{"formula": "ZrV2B6", "sg": "P6/mmm, no. 191", "xc": "r²SCAN", "mean atomic volume [Å^3/atom]": 8.6}
{"formula": "TmIr4B4", "sg": "P42/n", "xc": "PBE", "mean atomic volume [Å^3/atom]": 12.8}
{"formula": "antifluorite diberyllium carbide", "xc": "PBE", "mean atomic volume [Å^3/atom]": 6.8, "experiment": "volume = 6.77 Å³/atom (diffraction)"}
{"formula": "YPb", "sg": "I4_1/amd, no. 141", "xc": "r²SCAN", "mean atomic volume [Å^3/atom]": 28.3}
{"formula": "YRu3B2", "sg": "P6/mmm, no. 191", "case": "ISPIN = 1", "xc": "r²SCAN", "mean atomic volume [Å^3/atom]": 13.1, "experiment": "YRu3B2 (P6/mmm): volume = 13.13 Å³/atom (diffraction)"}
{"formula": "Cs2KLaF6", "sg": "Fm-3m, no. 225", "xc": "r²SCAN", "mean atomic volume [Å^3/atom]": 22.9}
{"formula": "LaGeTe", "sg": "I4/mmm", "xc": "PBE", "mean atomic volume [Å^3/atom]": 28.6}
{"formula": "CuMgMn3Ti3O12", "sg": "P1, no. 1", "xc": "r²SCAN", "mean atomic volume [Å^3/atom]": 10.3}